compound, symmetry, system, method, remark, result, experiment
simple cubic antimony, -, -, DFT-LDA, -, DOS within ~0.2 eV of E_F 0.485 states/eV per atom; ⟨v_F⟩ 16.10 10⁵ m/s, -
Cd2PtO4, Cmmm, -, r2SCAN meta-GGA, -, electron effective mass 0.29 m_0, -
LaCoH6, R-3m, -, DFT (PBEsol), -, electron effective mass 0.72 m_0, -
triclinic PdTe2Br6, P-1, -, SCAN+rVV10, -, cell volume per atom 32.8 Å³ per atom, -
rhombohedral Ca2Cu3Ga, R-3m, -, SevenNet-l3i5 (machine-learned potential), -, single-crystal elastic constant C44 21.97 GPa; ν (Hill average) 0.323; polycrystalline longitudinal sound velocity 4.298 km s⁻¹; isotropic aggregate V_S 2.198 km s⁻¹; Debye temperature from elastic constants 278.7 K, -
monoclinic CdScAlSe2Te2, C2, -, GW (G₀W₀@HSE06), -, calculated E_gap 2.50 eV, -
Si2SnGe, C2/m, -, DFT (PBEsol), doubtful: a label or description may not fit the structure that was computed, DOS within ~0.2 eV of E_F 0.479 states/eV per atom, -
orthorhombic K2CdGe, Cmcm, -, DFT-LDA, without LO-TO splitting, highest Γ-point phonon frequency 234 cm⁻¹, -
Na6ZnSn2, C2/m, -, DFT (PBEsol), -, cell volume per atom 27.5 Å³ per atom, "volume = 28.26 Å³/atom (293 K, diffraction)"
SrCa4MgSe6, C2/m, -, HSE06 hybrid DFT, -, crystallographic density D_x 3.967 g/cm³; average nearest-neighbor distance 2.887 Å; cell parameter a 7.242 Å; unit-cell edge length b 12.61 Å; lattice parameter c 7.234 Å; β angle of the conventional unit cell 109.1 °, -
trigonal Ti2W7, P-3m1, -, EAM (force field), -, cell volume per atom 16.3 Å³ per atom, -
trigonal Ti3SSe2Te3, P3m1, -, r2SCAN+rVV10, -, DOS within ~0.2 eV of E_F 0.364 states/eV per atom, -
monoclinic AgCd2AlSe4, Cm, [100] axis strained uniaxially by -3%, PET-OMat-S (machine-learned potential), -, "energy difference ΔE with respect to the unstrained lattice 3.271 meV per atom; σ (uniaxial, tension positive) -1.205 GPa", -
orthorhombic GaB3N4, Imm2, -, GFN1-xTB (tight binding), doubtful: it relaxed to a cell whose proportions differ from the given one's by over 8%, directional harmonic mean hole mass ⟨1/m_h*⟩⁻¹ 1.594 m_0, -
tetragonal ZrTiNi2Ge4, P4mm, -, r2SCAN meta-GGA, -, DOS within ~0.2 eV of E_F 0.657 states/eV per atom, -
Ni5Al4Ge, P4/mmm, -, DFT (PBEsol), -, incompressibility 170 GPa, -
cinnabar-type mercury selenide, -, -, r2SCAN+D3(BJ), -, median of the optical transition energies 3.759 eV, -
hexagonal WNb2S4Se2, P-6m2, -, r2SCAN+D3(BJ), -, DOS within ~0.2 eV of E_F 0.645 states/eV per atom, -
orthorhombic Zr2AgAuHg4, Amm2, -, MACE-MPA-0 (machine-learned potential), doubtful: it relaxed to a cell whose proportions differ from the given one's by over 8%, lowest zone-center optical phonon frequency (negative if imaginary) 22.30 cm⁻¹, -
cubic TaTi2, Fd-3m, with the lattice vectors of TaV2, r2SCAN meta-GGA, -, DOS within ~0.2 eV of E_F 1.143 states/eV per atom; spin polarization near the Fermi level 13.97 %; maximum atom-resolved spin moment 0.718 Bohr magnetons, -
rhombohedral YZnPSe, R-3m, -, DFT-LDA, doubtful: it includes the strain energy of another functional's geometry, ΔE_f -1.09 eV/atom, -
rhombohedral HfTiMoS6, R3, -, DFT (PBEsol), -, DOS within ~0.2 eV of E_F 0.504 states/eV per atom; spin polarization near the Fermi level 35.73 %; maximum atom-resolved spin moment 1.250 Bohr magnetons, -
Co2AlGe, Fm-3m, -, PBEsol+DMFT, -, calculated E_gap 0.00 eV, -
Cd2HgZnSe4, Pm, -, DFT-LDA, -, cell volume per atom 26.1 Å³ per atom, -
tetragonal BaAg2Ge2, I4/mmm, [100] axis strained uniaxially by +2.4%, LDA (VWN), -, calculated E_gap 0.00 eV, -
Cd5HgSSe5, R3, -, Stillinger-Weber (force field), -, single-crystal elastic constant C44 28.02 GPa; ν (Hill average) 0.265; polycrystalline longitudinal sound velocity 3.964 km s⁻¹; isotropic aggregate V_S 2.242 km s⁻¹; Debye temperature from elastic constants 246.7 K, -
trigonal Cs2AlF6, P-3m1, P = 15 GPa, PET-MAD-S 1.6 (machine-learned potential), -, single-crystal elastic constant C44 37.08 GPa; ν (Hill average) 0.368; polycrystalline longitudinal sound velocity 5.035 km s⁻¹; isotropic aggregate V_S 2.301 km s⁻¹; Debye temperature from elastic constants 324.4 K, -
orthorhombic MnMoPtNi, Pmmm, -, MACE-MPA-0 (machine-learned potential), -, ΔE_f -0.16 eV/atom, -
rhombohedral Cd7S2Se2Te3, R-3m, -, MACE-MPA-0 (machine-learned potential), -, cell volume per atom 25.0 Å³ per atom, -
monoclinic Ga7P6Sb, Cm, -, PET-OMAD-S (machine-learned potential), -, incompressibility 73 GPa, -
orthorhombic Ir3Fe3Cu2, Cmmm, "biaxially strained by -3.6% in the (001) plane, cell otherwise fixed", DFT (PBEsol), -, net magnetization 1.00 μB per atom, -
Cd4Sb2S, I4/mmm, -, WC, -, DOS within ~0.2 eV of E_F 0.406 states/eV per atom, -